First-principles data

We ran LDA on AlLuO₃ in No. 148 and found that its theoretical minimum direct band gap is 4.836 eV.

When Cu2GaAlO4 in P2/m is calculated with SevenNet-0 (machine-learned potential) (remark: without LO-TO splitting), the top zone-centre optical mode is 683 cm⁻¹.

We ran PBEsol on Ni₅Pt in No. 65 (spins ferromagnetic) and found that its magnetic moment per atom is 0.60 Bohr magnetons per atom.

When CdHgSTe in No. 160 is calculated with PET-OMat-S (machine-learned potential) (remark: without LO-TO splitting), the top zone-centre optical mode is 240 cm⁻¹.

We ran PBEsol on Cu (at 5 GPa) and found that its density of states N(E) averaged over approximately EF ± 0.2 eV is 0.291 states/eV per atom, its ⟨vF⟩ is 11.07 10⁵ m/s and its melting temperature is 1606 K. In experiments on Cu (Fm-3m) at ambient pressure, the melting point is 1356 K (secondary reference point).

When F₁₂KMn₄Na₃ in No. 6 is calculated with PBE+U, the unit-cell parameter a is 5.720 Å, the b-axis length is 8.235 Å, the c lattice constant is 5.879 Å and the conventional unit-cell parameter β is 90.30 degrees.

When AsO₈PSc₂ in No. 119 is calculated with r2SCAN, the atomic volume is 11.1 A^3/atom.

We ran PET-OMat-S (machine-learned potential) on Cd6HgTe7 in R3m (remark: without LO-TO splitting) and found that its top zone-centre optical mode is 146 cm⁻¹.

When GaInO₃ in No. 161 (+1.5% biaxial strain in the (11-20) plane) is calculated with PW91, the atomic volume is 11.9 A^3/atom. When unstrained GaInO3 (P63/mmc) is measured, the volume is 11.42 Å³/atom (diffraction).

When TaTiN2 in Imm2 (+2% biaxial strain in the (010) plane) is calculated with PBE, the theoretical band gap is 0.00 eV.

When δ′-NNb (+1.6% biaxial strain in the (0001) plane) is calculated with PBE, the atomic volume is 11.0 A^3/atom. In experiments on unstrained NNb (P63/mmc), the volume is 10.55 Å³/atom (diffraction).

When Ba₈H₂OP₄ in No. 139 is calculated with revPBE+D3(BJ), the directionally averaged hole effective mass (harmonic mean) is 0.333 mₑ.

When ZrFe4Al8 in I4/mmm (spins ferromagnetic) is calculated with PBEsol, the magnetic moment per atom is 0.36 Bohr magnetons per atom.

When a 2D form of ReS₂Se₂Ti is calculated with PBEsol (remark: doubtful), the work function Φ is 5.74 eV.

We ran PBE on a 2D form of Cl₂Mg and found that its directionally averaged hole effective mass (harmonic mean) is 1.015 mₑ and its mean in-plane stiffness (2D Young's modulus) is 36.44 N/m.

When Bi₂O₂Se in No. 139 is calculated with HSE06, the theoretical band gap is 1.14 eV.

We ran PBEsol on RuCoIrSi6 in I4mm and found that its density ρ is 6.756 g/cm³, its mean nearest-neighbour distance is 2.368 Å, its unit-cell parameter a is 3.805 Å, its c lattice constant is 17.68 Å and its average of the 8 shortest interatomic distances from the Ir site is 2.462 Å.

When Fe₂OSe in No. 166 is calculated with PBEsol, the density ρ is 6.948 g/cm³, the mean nearest-neighbour distance is 2.219 Å, the unit-cell parameter a is 3.277 Å, the c lattice constant is 15.94 Å and the average of the 3 shortest interatomic distances from the Fe site is 2.102 Å.

When SnMoS4 in P-6m2 (+1.5% uniaxial strain along [0001]) is calculated with LDA, the atomic volume is 19.0 A^3/atom.

We ran PET-OMAD-S (machine-learned potential) on CN₄Nb₄Ta in No. 156 (+2.25% shear strain between [11-20] and [0001]) and found that its elastic strain energy is 2.972 meV atom⁻¹ and its shear stress τ is 3.833 GPa.

When CdTe₄Zn₃ in No. 186 is calculated with Stillinger-Weber (force field), the atomic volume is 29.7 A^3/atom.

We ran PBEsol on O₇P₂Pb₂ in No. 14 and found that its me* is 0.83 mₑ.

We ran r2SCAN on S₄ScSi₄V₂Y in No. 107 (+2.4% biaxial strain in the (001) plane, other dimensions held) (remark: doubtful) and found that its elastic strain energy is 15.49 meV atom⁻¹.

We ran HSEsol on a 2D form of HfSe₄Sn (-1% biaxial strain in its plane) (remark: doubtful: the step to a band edge, which was taken from another method's bands, may not hold here) and found that its theoretical band gap is 0.00 eV.

When Cr₄CuO₈Zn in No. 119 (+3.6% biaxial strain in the (100) plane) is calculated with MACE-MPA-0 (machine-learned potential) (remark: doubtful), the elastic strain energy is 20.95 meV atom⁻¹ and the average in-plane stress (tensile positive) is 8.793 GPa.

When BrCo₂P in No. 187 (-1% biaxial strain in the (0001) plane) is calculated with PBE, the unit-cell parameter a is 3.227 Å, the c lattice constant is 6.341 Å, the density ρ is 6.642 g/cm³, the mean nearest-neighbour distance is 2.344 Å, the distance from bromine to the closest atom in its first coordination shell is 2.701 Å and the first-shell Br bond distance (max.) is 2.701 Å.

We ran r2SCAN on CMo₂P₃Ru₂ in No. 156 (+0.75% biaxial strain in the (0001) plane) and found that its density of states N(E) averaged over approximately EF ± 0.2 eV is 0.588 states/eV per atom, its elastic strain energy is 1.605 meV atom⁻¹ and its average in-plane stress (tensile positive) is 2.713 GPa.

We ran PBE on SiGe in Imm2 (-0.75% biaxial strain in the (100) plane) and found that its theoretical minimum direct band gap is 1.044 eV.

When CoCuPt₂ in No. 166 is calculated with PBEsol, the density ρ is 16.09 g/cm³, the mean nearest-neighbour distance is 2.613 Å, the unit-cell parameter a is 2.685 Å, the c lattice constant is 25.42 Å and the average of the 12 shortest interatomic distances from the Cu site is 2.667 Å.

When Ta5MoC3N3 in P3m1 (+1% uniaxial strain along [11-20]) is calculated with PBEsol, the average transverse strain is -0.229 %.

We ran PBE+U on InCuO in C2/c and found that its density of states N(E) averaged over approximately EF ± 0.4 eV is 0.160 states/eV per atom.

When N₅V₄Zr in No. 71 (-1.2% uniaxial strain along [100]) is calculated with r2SCAN, the unit-cell parameter a is 2.954 Å, the b-axis length is 4.226 Å, the c lattice constant is 15.05 Å, the density ρ is 6.454 g/cm³, the mean nearest-neighbour distance is 2.036 Å and the distance from nitrogen to the closest atom in its first coordination shell is 2.013 Å.